Calculated properties

LiCuGa2Se4 [I-4] | DFT-HSE06 | theoretical Eg (direct): 2.114 eV
La2ScInO6 [R-3], at the lattice parameters of La2AlInO6 | DFT-HSE06 | theoretical Eg (direct): 6.478 eV
Ge2SiN4 [Imma], -2.25% biaxial strain parallel to (001) | DFT-r2SCAN | theoretical Eg (direct): 3.005 eV
NaBrF2 [P63/mmc], external pressure of 12 GPa | DFT (LDA) | theoretical Eg (direct): 0.550 eV
Li3BiS4 [I-42m] | evGW@r2SCAN | theoretical Eg (direct): 3.124 eV
Ca3AlGa2Si2NbO14 [C2], under uniaxial strain of -0.5% in the [100] direction | sX-LDA | theoretical Eg (direct): 5.361 eV
SrCrO4 [I41/amd] | DFT-HSE06 | theoretical Eg (direct): 3.721 eV | hole effective mass mh* harmonically averaged over directions: 4.815 m_e
wurtzite SiC, under uniaxial strain of +1.2% in the [1-100] direction | HSE03 | theoretical Eg (direct): 4.742 eV; vs experimental value: unstrained SiC (cubic, F-43m): smallest direct gap 6.0 eV (300 K)
ordered MgAs0.5P3.5 [P1], +2% biaxial strain parallel to (001) | PBEsol0+SOC | theoretical Eg (direct): 1.822 eV | energy difference ΔE with respect to the unstrained lattice: 5.779 meV/atom | avg. in-plane stress (+ = tension): 2.293 GPa
Al2BPAs2 [P3m1], +1% biaxial strain in the (0001) plane, other dimensions held | DFT-PBEsol | theoretical Eg (direct): 0.253 eV
RbScO2 [I-42d] | SCAN | theoretical Eg (direct): 4.055 eV
RbAu [Fm-3m], at the lattice parameters of CsAu | DFT (LDA) | theoretical Eg (direct): 1.942 eV
RbGeO6I [P312] | PBE0 | theoretical Eg (direct): 5.620 eV
Ag2CaSnS4 [I-42m] | DFT (LDA) | theoretical Eg (direct): 0.942 eV
InAl3Ga3P4Sb3 [Cm], (001) in-plane biaxial strain of +3%, no out-of-plane cell relaxation | DFT-PBEsol | theoretical Eg (direct): 0.219 eV
Na2TlInBr4 [P2/m], uniaxial [100] strain of +3%, laterally clamped | DFT-HSE06 | theoretical Eg (direct): 3.411 eV | energy difference ΔE with respect to the unstrained lattice: 2.166 meV/atom | σ (uniaxial, tension positive): 0.693 GPa
K2NaTaO8 [I-42m] | DD-RSH-CAM | theoretical Eg (direct): 8.626 eV
alpha-PbO2-type SnO2 [Pbcn], +1.6% biaxial strain parallel to (001) | LAK | theoretical Eg (direct): 2.296 eV; vs experimental value: SnO2 (Pbcn): band gap 3.74 eV (film, optical transmission)
NaAgSe [P63/mmc] | r2SCAN0 | theoretical Eg (direct): 1.617 eV
RbScTe2 [P63/mmc], +0.8% biaxial strain parallel to (0001) | DFT (LDA) | theoretical Eg (direct): 1.280 eV
Sr2SbH [P4/nmm] | DFT-HSE06 | theoretical Eg (direct): 1.749 eV
SrC2-II | optB88-vdW | theoretical Eg (direct): 2.390 eV
CsCdAs [P4/nmm] | TPSSh | theoretical Eg (direct): 0.893 eV
LiTaN2 [I-42d] | GW (G0W0@r2SCAN) | theoretical Eg (direct): 3.508 eV
Na4ZnAs2 [R-3m] | DFT-HSE06 | theoretical Eg (direct): 1.331 eV
GaAl2N3 [I-4m2], under uniaxial strain of -3% in the [001] direction | DFT (LDA) | theoretical Eg (direct): 3.402 eV; vs experimental value: GaAl2N3 (alloy, P63mc): band gap 4.87 eV (film, optical transmittance and reflectance)
MgCdSi2As4 [I-4], under uniaxial strain of -2.4% in the [110] direction | DFT-HSE06 | theoretical Eg (direct): 1.979 eV
AsNS2F6 [C2/m], external pressure of 1.5 GPa | optB88-vdW | theoretical Eg (direct): 2.168 eV
Bi2Se2Te [Immm] | rSCAN | theoretical Eg (direct): 0.633 eV; vs experimental value: Bi2Se2Te (alloy, R-3m): band gap 0.25 eV (ARPES at 10-80 K)
MgSnPAs [I212121], at the lattice parameters of CdSnPAs | rMS-RPBEl | theoretical Eg (direct): 1.172 eV
RbCsZn2P2 [P-3m1] | DFT-r2SCAN | theoretical Eg (direct): 1.114 eV
Mg2Zn2TeS3 [Cm] | r2SCAN+D4 | theoretical Eg (direct): 1.773 eV